Computed values

OFR2 run on Co2AlInO8 in P-1, spins ferromagnetic finished: magnetization M = 0.3 Bohr magnetons per atom
PBEsol+SOC run on orthorhombic Co2PtNi in Pmmm finished: magnetization M = 1.1 Bohr magnetons per atom
DFT-PBEsol run on rhombohedral Ta4Co7Ag in R-3m, -3% [1-100] uniaxial strain finished: magnetization M = 0.0 Bohr magnetons per atom
vdW-DF2 run on Co2Pt2NiAl in C2/m, spins parallel finished: magnetization M = 0.6 Bohr magnetons per atom
WC run on Pb2NiF6 in P-3m1 finished: magnetization M = 0.2 Bohr magnetons per atom
SCAN run on tetragonal Sc4NiIn3 in P4/mmm, FM state finished: magnetization M = 0.1 Bohr magnetons per atom
DFT (r2SCAN) run on orthorhombic Mn2Ir5Rh5 in Pmmm, [010]–[100] shear strain: +1.5% finished: magnetization M = 0.4 Bohr magnetons per atom
MVS run on hexagonal Cr5Ge3C in P6_3/mcm finished: magnetization M = 0.9 Bohr magnetons per atom
DFT-PBEsol run on tetragonal LaMn2Sn2 in I4/mmm finished: magnetization M = 0.0 Bohr magnetons per atom
r²SCAN+rVV10 run on MgV5O12 in C2, -1% uniaxial strain along [100] finished: magnetization M = 0.2 Bohr magnetons per atom
DFT (r2SCAN) run on MnRu2PtNi4 in P4/mmm finished: magnetization M = 1.3 Bohr magnetons per atom
r²SCAN+rVV10 run on trigonal Co2Pt7 in P-31m finished: magnetization M = 0.7 Bohr magnetons per atom
AK13 run on rhombohedral CsCrTe2 in R3m, (0001)-plane biaxial strain: +1% finished: magnetization M = 0.8 Bohr magnetons per atom
PBEsol+U run on trigonal LaMnSbO6 in P312, (0001)-plane biaxial strain: -2% finished: magnetization M = 0.3 Bohr magnetons per atom
DFT (r2SCAN) run on ReCoGe in P-62m, on the lattice of MnCoGe (remark: doubtful: it relaxed to a cell whose proportions differ from the given one's by over 8%) finished: magnetization M = 0.6 Bohr magnetons per atom
DFT-PBEsol run on monoclinic Gd2Mn2O7 in C2/m, uniaxial [100] strain of -3.6%, laterally clamped finished: magnetization M = 1.8 Bohr magnetons per atom
hybrid DFT (HSE06) run on orthorhombic SrNi3O4 in Cmmm finished: magnetization M = 0.2 Bohr magnetons per atom
rVV10 run on monoclinic Mn2GeCl6 in C2/m, moments alternating up-down-up-down finished: magnetization M = 0.0 Bohr magnetons per atom
DFT-PBEsol run on triclinic Ag3Ga2FeSeS5 in P1 finished: magnetization M = 0.4 Bohr magnetons per atom
rev-vdW-DF2 run on monoclinic MoTlOCl4 in C2, +3% [001] uniaxial strain finished: magnetization M = 0.1 Bohr magnetons per atom
r²SCANh run on RaMoF6 in R-3m finished: magnetization M = 0.2 Bohr magnetons per atom
hybrid DFT (HSE06) run on monoclinic V2InO6 in C2/m, (001)-plane biaxial strain: +0.75% finished: magnetization M = 0.1 Bohr magnetons per atom
DFT (r2SCAN) run on orthorhombic MnRuBi3 in Cmmm finished: magnetization M = 0.8 Bohr magnetons per atom
mBEEF run on layered perovskite Sr2VO4, (001)-plane biaxial strain: -0.75% finished: magnetization M = 0.1 Bohr magnetons per atom
DFT (LDA) run on C12H12Cl4CuN2 in P-1 finished: magnetization M = 0.0 Bohr magnetons per atom
DFT (r2SCAN) run on MnCo3Al2 in P-3m1, +1.5% uniaxial strain along [0001] finished: magnetization M = 0.7 Bohr magnetons per atom
DFT-PBEsol run on orthorhombic MnFePtNi5 in Amm2, +1% [100] uniaxial strain finished: magnetization M = 1.2 Bohr magnetons per atom
optPBE-vdW run on cubic perovskite SrFeO3 in Pm-3m, (111)-plane biaxial strain: +1% finished: magnetization M = 0.7 Bohr magnetons per atom; vs expt.: unstrained SrFeO3 (Pm-3m): saturation moment per atom 0.7 μB (in a saturating field, 4 K, pulsed-field magnetization along [111])
DFT (r2SCAN) run on MnNi7 in Im-3m, on the lattice of MnFe7 finished: magnetization M = 1.0 Bohr magnetons per atom
mBEEF run on trigonal BaFeTeO6 in P312 finished: magnetization M = 0.2 Bohr magnetons per atom
DFT (LDA) run on Pd9Ni2Au in P4/mmm, at 12 GPa finished: magnetization M = 0.2 Bohr magnetons per atom
PBEsol+SOC run on D019 MoCo3, -3% [1-100] uniaxial strain finished: magnetization M = 0.2 Bohr magnetons per atom